Computed values

We ran DFT (r2SCAN) on rock salt strontium monoxide (Fm-3m, no. 225) and found that its calculated direct gap E_g^dir is 3.88 eV. Experiment gives it a smallest direct gap of 5.79 eV (NaCl type, single crystal, 2 K, direct gap at X point).
We ran r²SCAN+rVV10 on InAlSe3 (C2/m) and found that its calculated direct gap E_g^dir is 1.26 eV.
We ran r²SCAN+rVV10 on vacancy-ordered double perovskite cesium hexabromoplatinate(IV) (Fm-3m, no. 225) and found that its calculated direct gap E_g^dir is 1.48 eV and its calculated band gap with SOC is 1.40 eV. Measurements on it find an optical gap of 1.88 eV (powder).
We ran r²SCAN+rVV10 on CuBi2CsCl8 (P-1, no. 2) and found that its calculated direct gap E_g^dir is 1.85 eV and its calculated band gap with SOC is 1.26 eV.
We ran r²SCAN+rVV10 on SnSO4 (P-1) and found that its calculated direct gap E_g^dir is 3.80 eV and its calculated band gap with SOC is 3.73 eV.
We ran DFT (r2SCAN) on palladium(II) disulfate (PdS2O7) (P2_1/c, no. 14) and found that its calculated direct gap E_g^dir is 2.04 eV.
When Bi5Ru2O12 (C2/m) is calculated with DFT (r2SCAN), the calculated direct gap E_g^dir is 0.78 eV and the calculated band gap with SOC is 0.65 eV.
We ran r²SCAN+rVV10 on RbIn2PaBr8 (P2/m) and found that its calculated direct gap E_g^dir is 0.77 eV and its calculated band gap with SOC is 0.61 eV.
We ran r²SCAN+rVV10 on AsTeAt (P3m1, no. 156) and found that its calculated direct gap E_g^dir is 1.05 eV, its calculated band gap with SOC is 0.38 eV and its calculated minimum direct band gap with spin-orbit coupling is 0.56 eV.
When a randomly mixed alloy of YDyO3 (Ia-3, no. 206) is calculated with hybrid DFT (HSE06) (remark: 4f levels left out), the calculated direct gap E_g^dir is 5.63 eV and the calculated E_g bowing factor is 0.01 eV.
We ran r²SCAN+U+rVV10 on Mn(AsF6)2 (P-1) and found that its calculated direct gap E_g^dir is 4.18 eV.
When CdPb2I6 (P-31m, no. 162) is calculated with r²SCAN+rVV10, the calculated direct gap E_g^dir is 2.92 eV and the calculated band gap with SOC is 2.19 eV.
When Ca2P2S6 (C2/m, no. 12) is calculated with r²SCAN+rVV10, the calculated direct gap E_g^dir is 2.93 eV.
We ran DFT (r2SCAN) on SrTiO3 (R-3c) and found that its calculated direct gap E_g^dir is 2.32 eV. Measurements on SrTiO3 (Pm-3m) find a smallest direct gap of 3.74 eV (photoelectrolysis quantum efficiency).
When lanthanum oxytelluride (La2O2Te) (I4/mmm, no. 139) is calculated with DFT (r2SCAN), the calculated direct gap E_g^dir is 2.58 eV and the calculated band gap with SOC is 2.27 eV.
We ran r²SCAN+rVV10 on Bi3AsTe3 (P2_1/m, no. 11) and found that its calculated direct gap E_g^dir is 0.39 eV and its calculated band gap with SOC is 0.00 eV.
When fergusonite lutetium orthotantalate (C2/c, no. 15) is calculated with DFT (r2SCAN), the calculated direct gap E_g^dir is 4.76 eV and the calculated band gap with SOC is 4.57 eV.
We ran DFT (r2SCAN) on IrPTe (Pbca, no. 61) and found that its calculated direct gap E_g^dir is 1.12 eV and its calculated band gap with SOC is 1.06 eV.
When GdFeO3-type TiYO3 is calculated with r²SCAN+U, the calculated direct gap E_g^dir is 1.27 eV. Measurements on it find a band gap of 1.0 eV (perovskite, Mott insulator).
When Li7TaO6 (R3) is calculated with DFT (r2SCAN), the calculated direct gap E_g^dir is 5.23 eV and the calculated band gap with SOC is 4.96 eV.
We ran r²SCAN+rVV10 on Al2Sr3As4 (C2/c, no. 15) and found that its calculated direct gap E_g^dir is 1.48 eV.
When Bi4CaO9 (P2/c, no. 13) is calculated with DFT (r2SCAN), the calculated direct gap E_g^dir is 1.63 eV and the calculated band gap with SOC is 1.39 eV.
When cubic perovskite strontium metasilicate is calculated with DFT (r2SCAN), the calculated direct gap E_g^dir is 4.48 eV.
We ran DFT (r2SCAN) on GaNiBi2O6 (R3, no. 146) and found that its calculated direct gap E_g^dir is 0.28 eV and its calculated band gap with SOC is 0.12 eV.